DFT results

Formula	Symmetry	Functional	Shear modulus [GPa]	Young's modulus [GPa]	experiment
CoTiO3	R-3	r²SCAN	75	201	-
Ni$_{3}$Fe$_{4}$	No. 139	r²SCAN	61	165	-
Ir$_{3}$YP	No. 129	r²SCAN	86	230	-
InAlSe2	I4/mcm	r²SCAN	24	59	-
CdErCsTe$_{3}$	No. 63	r2SCAN+rVV10	15	37	-
Sc$_{2}$Fe$_{2}$S$_{5}$	No. 36	r²SCAN	33	88	-
super-Cmcm indium antimonide	-	r2SCAN+rVV10	21	55	InSb (F-43m): shear modulus = 22.1 GPa (isotropic average of measured elastic constants); InSb (zincblende, F-43m): Young's modulus = 61.9 GPa (isotropic polycrystal average)
Au$_{7}$Ag$_{2}$	No. 162	r²SCAN	23	65	-
Ti$_{2}$PbCaO$_{6}$	No. 26	r²SCAN	62	162	-
Na$_{2}$Si$_{2}$S$_{5}$	No. 63	r2SCAN+rVV10	6	17	-
Zn$_{3}$HgTe$_{4}$	No. 31	r2SCAN+rVV10	21	56	-
PbO2	Pnma	r²SCAN	41	110	-
CuSr$_{2}$F$_{6}$	No. 64	r2SCAN+U	31	82	-
monoclinic barium bismuthate	No. 12	r2SCAN+rVV10	44	119	-
KPd2Pb	P63/mmc	r²SCAN	14	37	-
Ta$_{3}$InO$_{9}$	No. 11	r2SCAN+rVV10	67	174	-